First-principles data

formula, space group, system, lab value, functional, average volume per atom [Å^3/atom]
orthorhombic AuCd₂Pd, "Fmmm, orthorhombic", -, -, PET-MAD-S 1.6 (machine-learned potential), 17.7
tetragonal CdBeO₂, "I4̄2d, tetragonal", under 6 GPa, -, mBEEF, 10.1
monoclinic ZnMg₃Ge₄O₁₂, "C2, monoclinic", -, -, PBEsol, 11.0
monoclinic ZnTi₂Cl₄, "C2/m, monoclinic", under 2 GPa, -, LDA, 19.8
tetragonal Ni₄GeSi, "P4mm, tetragonal", -, -, HSE06, 11.6
tetragonal AuLaSb₂, "P4/nmm, tetragonal", -, volume 25.66 Å³/atom (diffraction), PET-OMat-S (machine-learned potential), 26.5
hexagonal NbZr₂C, "P6̄m2, hexagonal", -, -, BEEF-vdW, 17.5
tetragonal ZnCuY₂P₂O₂, "P4̄m2, tetragonal", -, -, HSE06, 15.9